{"compound": "ZrTi2PdSi4", "space_group": "Pm", "method": "PET-MAD-S 1.6 (machine-learned potential)", "average volume per atom [Å^3/atom]": 15.8}
{"compound": "Si7Ge", "space_group": "P-43m", "method": "PET-OMat-S (machine-learned potential)", "G_VRH [GPa]": 58.84, "E_Hill [GPa]": 143.1, "elastic stiffness c11 [GPa]": 143.1, "elastic stiffness c12 [GPa]": 54.13, "elastic stiffness c44 [GPa]": 70.94, "ν (Hill average)": 0.215}
{"compound": "wurtzite CdS", "space_group": "P63mc", "method": "r2SCAN+SOC", "remark": "without LO-TO splitting", "maximum zone-center phonon frequency (no LO-TO splitting) [1/cm]": 295, "lab value": "CdS (F-43m): highest zone-centre phonon 246 cm⁻¹ (film, 4.1 nm, 100 K, in situ resonant Raman)"}
{"compound": "Cu2SnGeO6", "space_group": "R3", "method": "SevenNet-l3i5+D3(BJ) (machine-learned potential)", "G_VRH [GPa]": 47.34, "E_Hill [GPa]": 131.2, "elastic stiffness c11 [GPa]": 288.6, "elastic stiffness c12 [GPa]": 175.8, "elastic stiffness c13 [GPa]": 138.2, "elastic stiffness c33 [GPa]": 249.3}
{"compound": "InAlN2", "space_group": "P3m1", "method": "PBE+rVV10L", "average volume per atom [Å^3/atom]": 13.2}
{"compound": "BaAl2SnO6", "space_group": "P4/mmm", "system": "at a pressure of 8 GPa", "method": "PET-OMAD-S (machine-learned potential)", "average volume per atom [Å^3/atom]": 10.2}
{"compound": "Na2Au2TeSe", "space_group": "P4mm", "system": "at 0.5 GPa", "method": "DFT-r2SCAN", "lowest Γ-point phonon frequency excluding acoustic modes (imaginary reported as negative) [1/cm]": -76.67}
{"compound": "InGaAsSb", "space_group": "P3m1", "method": "DFT-r2SCAN", "remark": "doubtful: it includes the strain energy of another functional's geometry", "ΔEf [eV atom⁻¹]": -0.26}
{"compound": "chromium(III) iodide (CrI3)", "system": "2D form", "method": "HSEsol", "largest single-site spin moment (m_max) [Bohr magnetons]": 3.216}
{"compound": "zinc-blende ZnS", "space_group": "F-43m", "system": "+1.6% biaxial strain in the (001) plane", "method": "DFT-PBE", "average volume per atom [Å^3/atom]": 20.6, "lab value": "unstrained ZnS (F-43m): volume 19.78 Å³/atom (diffraction)"}
{"compound": "zinc blende cadmium selenide", "system": "uniaxially strained by +3% along [001]", "method": "DFT-PBE", "average volume per atom [Å^3/atom]": 30.0, "lab value": "unstrained CdSe (P63mc): volume 28.05 Å³/atom (diffraction)"}
{"compound": "molybdenum dioxide (MoO2)", "space_group": "P42/mnm", "system": "fixed VO2 cell", "method": "DFT-PBEsol", "electronic density of states near the Fermi level (within about 0.2 eV) [states/eV per atom]": 0.391}
{"compound": "Ge2SbInTe5", "space_group": "P3m1", "system": "P3m1 order with 20% unlike pairs", "method": "DFT-HSE06", "theoretical bandgap energy [eV]": 0.43}
{"compound": "elpasolite Cs2LiYCl6", "space_group": "Fm-3m", "system": "-1% uniaxial strain along [110]", "method": "DFT-PBEsol", "electron band mass [mₑ]": 1.21}
{"compound": "InCu3O2", "space_group": "R-3m", "system": "at a pressure of 7.5 GPa", "method": "DFT-PBEsol", "electronic density of states near the Fermi level (within about 0.2 eV) [states/eV per atom]": 0.127}
{"compound": "CoMnCSe", "space_group": "Pmn21", "method": "optB86b-vdW", "electronic density of states near the Fermi level (within about 0.2 eV) [states/eV per atom]": 0.480, "spin polarization P close to the Fermi level [%]": 25.58, "largest single-site spin moment (m_max) [Bohr magnetons]": 1.998}
{"compound": "VNbMo2", "space_group": "P2/m", "system": "fixed TaNbMo2 cell", "method": "TPSS", "theoretical bandgap energy [eV]": 0.00}
{"compound": "Co2PI", "space_group": "R-3m", "method": "MACE-MPA-0 (machine-learned potential)", "remark": "without LO-TO splitting", "maximum zone-center phonon frequency (no LO-TO splitting) [1/cm]": 255}
{"compound": "Ga3AlPBi3", "space_group": "Cm", "method": "AM05", "average volume per atom [Å^3/atom]": 29.1}
{"compound": "Ge2SiN4", "space_group": "Cc", "system": "uniaxially strained by -2% along [010]", "method": "DFT-r2SCAN", "lowest Γ-point phonon frequency excluding acoustic modes (imaginary reported as negative) [1/cm]": 171.9, "direction-averaged optical dielectric constant": 4.940, "polarization-averaged long-wavelength refractive index": 2.223}
{"compound": "PbZrO2Se", "space_group": "P4/mmm", "system": "at 7.5 GPa", "method": "DFT-PBEsol", "lattice parameter a [Å]": 4.080, "lattice parameter c [Å]": 5.242, "volumetric mass density [g/cm3]": 7.792, "average distance from each atom to its closest neighbor [Å]": 2.325, "d_min(O–first shell) [Å]": 2.040, "distance from O to its farthest first-shell neighbor [Å]": 2.040}
{"compound": "body-centered cubic vanadium", "method": "MACE-MPA-0 (machine-learned potential)", "average volume per atom [Å^3/atom]": 13.2, "lab value": "volume 13.78 Å³/atom (diffraction)"}
{"compound": "WMoO6", "system": "2D form, +1.6% in-plane biaxial strain", "method": "DFT-PBEsol", "orientationally averaged effective hole mass (harmonic average) [mₑ]": 1.222, "strain energy per atom [meV atom⁻¹]": 5.122, "mean normal membrane stress (tension positive) [N/m]": 2.970}
{"compound": "Cu2PbSnSe5", "space_group": "P3m1", "method": "DFT (LDA)", "ΔEf [eV atom⁻¹]": -0.20}
{"compound": "GeSi3O8", "space_group": "P-4m2", "method": "DFT-PBEsol", "ΔEf [eV atom⁻¹]": -2.50}
{"compound": "SrHfC3N6", "space_group": "R3", "method": "PBE0@PBE", "theoretical bandgap energy [eV]": 5.70}
{"compound": "Ga2TeSe", "space_group": "P-6m2", "system": "-0.8% uniaxial strain along [1-100]", "method": "PBEsol+D3(BJ)", "strain energy per atom [meV atom⁻¹]": 0.460, "uniaxial stress σ (positive in tension) [GPa]": -0.638}
{"compound": "HfO2", "space_group": "Pca21", "method": "DFT-PBE", "average volume per atom [Å^3/atom]": 11.4, "lab value": "HfO2 (P21/c): volume 11.53 Å³/atom (diffraction)"}
{"compound": "Zr5Al2C3", "space_group": "R-3m", "method": "PET-OMAD-S (machine-learned potential)", "elastic stiffness c44 [GPa]": 84.16}
{"compound": "V3B4", "space_group": "Immm", "system": "-1% biaxial strain in the (010) plane", "method": "PET-MAD-S 1.6 (machine-learned potential)", "strain energy per atom [meV atom⁻¹]": 3.413, "half-trace of the in-plane stress tensor (compression negative) [GPa]": -6.525}
{"compound": "Al3InGaN5", "space_group": "R3m", "method": "DFT-PBE", "remark": "doubtful", "orientationally averaged effective hole mass (harmonic average) [mₑ]": 1.207}
{"compound": "Pd2GaSb", "space_group": "Pmn21", "method": "DFT-PBEsol", "electronic density of states near the Fermi level (within about 0.2 eV) [states/eV per atom]": 0.278}